{"compound": "HgAl4Sb4S", "space_group": "R3m", "method": "r2SCAN", "directionally averaged hole effective mass (harmonic mean) [m0]": 0.208, "Voigt–Reuss–Hill shear modulus [GPa]": 29.01, "isotropic Young's modulus in the Voigt–Reuss–Hill (VRH) scheme [GPa]": 73.93, "C11 [GPa]": 97.50, "C12 [GPa]": 33.69}
{"compound": "trigonal InGa2Al3As6", "space_group": "P3m1, #156", "method": "HISS+SOC", "computed electronic band gap [eV]": 1.45}
{"compound": "trigonal Mn8SeTe7", "space_group": "P3m1, #156", "system": "in the Zn8SeTe7 lattice", "method": "HSE06", "largest local spin magnetic moment μ_spin [Bohr magnetons]": 4.618}
{"compound": "hexagonal MoNiRu", "space_group": "P-6m2, #187", "method": "SCAN+rVV10", "N(E) within ~0.2 eV of EF [states/eV per atom]": 1.381, "mean Fermi velocity ⟨vF⟩ [10⁵ m/s]": 2.991}
{"compound": "ZrRhNiCu", "space_group": "Pmmm", "system": "+1.5% uniaxial strain along [001]", "method": "r2SCAN", "remark": "without LO-TO splitting", "ω_max(Γ) [cm-1]": 232}
{"compound": "MgHg2S3", "space_group": "Imm2", "method": "r2SCAN", "lowest zone-center optical phonon frequency (negative if imaginary) [cm-1]": 25.45, "average lattice thermal conductivity at 300 K [W/mK]": 1.290, "average lattice thermal conductivity of the isotopically pure crystal at 300 K [W/mK]": 1.303}
{"compound": "Zr2CO", "space_group": "R-3m", "method": "PBEsol", "lowest zone-center optical phonon frequency (negative if imaginary) [cm-1]": 183.0, "ab-plane electron-phonon resistivity at 300 K [μΩ·cm]": 11.79, "phonon-limited electrical resistivity ρc at 300 K [μΩ·cm]": 32.11, "electron-phonon coupling constant λ": 0.454, "electron MFP at 300 K [nm]": 7.956}
{"compound": "rhombohedral MgGeN2", "space_group": "R3m, #160", "method": "PBEsol", "lowest zone-center optical phonon frequency (negative if imaginary) [cm-1]": 150.7}
{"compound": "AuCd-type MoPt", "system": "uniaxially strained by +0.5% along [001]", "method": "r2SCAN", "cell volume per atom [Å³ per atom]": 15.2}
{"compound": "orthorhombic BiSbO3", "space_group": "Pna2_1, #33", "system": "uniaxially strained by -1.5% along [100]", "method": "PBEsol", "cell volume per atom [Å³ per atom]": 17.0}
{"compound": "orthorhombic MgAs2", "space_group": "Pna2_1, #33", "method": "PBEsol", "cell volume per atom [Å³ per atom]": 26.8}
{"compound": "FeVO4", "space_group": "F222", "experiment": "FeVO4 (P-1): ordered moment 4.51 μB (for Fe, the largest of three sites, along the ellipse's major axis, at 2 K, by neutron diffraction)", "method": "rev-vdW-DF2", "N(E) within ~0.4 eV of EF [states/eV per atom]": 0.278, "largest local spin magnetic moment μ_spin [Bohr magnetons]": 3.438}
{"compound": "NaCl-type CdS", "system": "uniaxially strained by -0.5% along [111]", "experiment": "unstrained CdS (F-43m): volume 24.81 Å³/atom (diffraction)", "method": "MACE-MPA-0 (machine-learned potential)", "cell volume per atom [Å³ per atom]": 20.8}
{"compound": "rhombohedral Zn2CdTeO6", "space_group": "R3, #146", "method": "PBEsol", "remark": "without LO-TO splitting", "ω_max(Γ) [cm-1]": 672}
{"compound": "rhombohedral InAlPAs", "space_group": "R3m, #160", "system": "under 3 GPa pressure", "method": "HSE06", "computed smallest direct gap [eV]": 2.312}
{"compound": "tetragonal CdHgZn2S4", "space_group": "P-42m, #111", "system": "+1.8% shear, axes [110] and [001]", "method": "TASK", "computed electronic band gap [eV]": 2.21}
{"compound": "trigonal AlSiCN", "space_group": "P3m1, #156", "method": "LDA", "computed smallest direct gap [eV]": 4.146}
{"compound": "rhombohedral GaIn4As3P2", "space_group": "R3m, #160", "method": "PET-MAD-S 1.6 (machine-learned potential)", "bulk modulus B [GPa]": 60}
{"compound": "tetragonal ZrTi2CuN", "space_group": "P4/mmm, #123", "method": "LDA", "enthalpy of formation [eV atom⁻¹]": -1.04}
{"compound": "tetragonal ZrPd2Cu", "space_group": "I4/mmm, #139", "method": "MACE-MPA-0 (machine-learned potential)", "remark": "without LO-TO splitting", "ω_max(Γ) [cm-1]": 180}
{"compound": "tetragonal TaZnAl2", "space_group": "P4/mmm, #123", "method": "PBEsol", "cell volume per atom [Å³ per atom]": 15.1}
{"compound": "rhombohedral ZnCrF6", "space_group": "R-3, #148", "system": "uniaxially strained by -1.2% along [0001]", "method": "r2SCAN", "remark": "without LO-TO splitting", "ω_max(Γ) [cm-1]": 647}
{"compound": "tetragonal ZnGa2S4", "space_group": "I-42m, #121", "method": "r2SCAN", "maximum phonon frequency at Γ (simulation cell) [cm-1]": 365.2}
{"compound": "LaRh2B2C", "space_group": "I4/mmm", "method": "LDA", "enthalpy of formation [eV atom⁻¹]": -0.61}